Within r²SCAN, the GaNi3Si2(30-31) surface (P6/mmm, No. 191) (spin polarization neglected) is found to have a surface energy of 1.81 J/m2.

TlKBr4 (I41/a, No. 88) was studied in DD-r2SCANH with spin-orbit coupling, where its excess of the least direct gap over the band gap by DD-r2SCANH equals 0.00 eV.

The (0001) surface of Ga2V3S6 (P-3m1) was studied in r²SCAN, where its surface energy equals 0.03 J/m2.

Within r²SCAN, Ca3NbO5 (P21/c) is found to have a calculated least direct gap of 1.22 eV.

Within r2SCAN+U, FeOF (P63/mmc) is found to have a shear modulus of 49 GPa and a Young's modulus of 133 GPa.

AgLi5Sb2O8 (P2, No. 3) was studied in a learned potential, on a structure that the potential relaxed and DFT didn't, where its volume by a learned potential, on a structure that it relaxed and DFT didn't equals 10.20 Å³ per atom, its formation energy by a learned potential, on a structure that it relaxed and DFT didn't equals -1.857 eV per atom and its energy above rivals by a learned potential, on a structure that it relaxed and DFT didn't equals 52 meV per atom.

NbMg2N3 (Imm2, No. 44) was studied in r²SCAN, where its net magnetic moment equals 0.00 μB/atom.

W9Se13S17 (P1, No. 1) was studied in an optimally tuned hybrid (PBE-based, with a spin-orbit correction), where its calculated excess of the least direct gap over the band gap, by the optimally tuned hybrid equals 0.01 eV.

InLa3O6 (R-3, No. 148) was studied in derived from the RPA on the volume (on r2SCAN's orbitals), where its density by the RPA equals 6.18 g/cm³.

Within r²SCAN, ordered Hf0.5Zr1.5WRe3 (P3m1, No. 156) is found to have a volume of 17.6 Å³/atom.

Within r²SCAN, GaCoY (Pnma, No. 62) is found to have a volume of 18.2 Å³/atom.

Within r²SCAN, Co3VTi2H5 (P4/nmm, No. 129) is found to have a bulk modulus of 177 GPa.

Within r²SCAN, Cr22Cd7S40 (C2, No. 5) is found to have a formation energy of -0.99 eV/atom.

FeMoSi (P-62m, No. 189) was studied in r²SCAN, where its volume equals 13.0 Å³/atom.

Within a learned potential, on a structure that the potential relaxed and DFT didn't, PtAs2 (Pnnm, No. 58) is found to have a volume by a learned potential, on a structure that it relaxed and DFT didn't of 18.22 Å³ per atom, a formation energy by a learned potential, on a structure that it relaxed and DFT didn't of -0.546 eV per atom and an energy above rivals by a learned potential, on a structure that it relaxed and DFT didn't of 43 meV per atom. Experiment gives PtAs2 (Pa-3) a volume of 17.70 Å³/atom (diffraction). Experiment gives PtAs2 (Pa-3) a formation enthalpy of -176 kJ/mol (give or take 0.051, at 298 K, from decomposition pressures by torsion effusion).

SnCr5 (P-3m1, No. 164) (double counting: fixed, bands: pbesol, kelvin: 600) was studied in PBEsol+DMFT at 600 K with a fixed double counting, paramagnetic, where its paramagnet's gap by DMFT equals 0.0 eV, its mass enhancement by DMFT equals 1.57, its electronic heat capacity coefficient γ by DMFT, per formula unit equals 20.3 mJ/(mol K²), its paramagnet's largest lasting local moment along one axis by DMFT equals 0.75 μB and its largest instantaneous local moment along one axis by DMFT equals 2.15 μB.

Within r2SCAN+rVV10, Rh2SbTe6 (C2/m, No. 12) (spin polarization neglected) is found to have a density of 7.67 g/cm³, a cohesive energy of 3.60 eV/atom and a states at Fermi level of 0.341 per eV per atom.

Within r2SCAN+rVV10, RhAuGe2S6 (Pc, No. 7) is found to have a volume of 20.9 Å³/atom.

Mg6SiO8 (Fm-3m, No. 225) was studied in r²SCAN, where its net magnetic moment equals 0.00 μB/atom.

Within a photovoltaic cell's simulation (drift-diffusion, with HSE06's gap and AMSET on r2SCAN's bands), In2MgCu2S5 (Cm, No. 8) is found to have a cell efficiency under the laser at 450 nm of 24.6 %, a fill factor under the laser at 450 nm of 81 %, a short-circuit current per watt under the laser at 450 nm of 360 mA/W and an open-circuit voltage under the laser at 450 nm of 0.84 V.

Within r²SCAN, the Fe6CSb2(10-10) surface (P-3m1, No. 164) is found to have a surface energy of 0.61 J/m2.

Cs5Pt4In (I-4) was studied in HSE06, where its calculated least direct gap equals 1.05 eV and its calculated band gap with spin-orbit coupling equals 0.73 eV.

Within r²SCAN, the FeHfP(112) surface (Pnma, No. 62) is found to have a work function of 4.01 eV.

Within r2SCAN+rVV10, Cd3TeSe2 (Imm2, No. 44) is found to have an energy to give off solid Se of 1.43 eV per Se atom.

Hg2Sn (Fm-3m) was studied in r2SCAN+rVV10, where its net magnetic moment equals 0.00 μB/atom.

PbMn4As2 (P63/mmc, No. 194) was studied in SCAN, where its volume equals 18.8 Å³/atom.

the AlGaPt(0001) surface (R-3m, No. 166) was studied in r²SCAN, where its surface energy equals 0.94 J/m2.

Within r2SCAN+rVV10, AgCaSb (Pnma, No. 62) is found to have a density of 6.08 g/cm³, an energy above competing phases of 8 meV/atom and a cohesive energy of 3.52 eV/atom.

La2SnO4 (P21) was studied in r2SCAN+rVV10, where its volume equals 17.4 Å³/atom.

the PtNi2CoFe2(101) surface (P4/mmm, No. 123) was studied in r²SCAN, where its surface energy equals 2.29 J/m2.

The (001) surface of SrBi5O9 (P1) was studied in r2SCAN+rVV10, where its surface energy equals 0.19 J/m2.

Within r²SCAN, RuGd2O5 (C2/m, No. 12) is found to have a calculated least direct gap of 0.55 eV.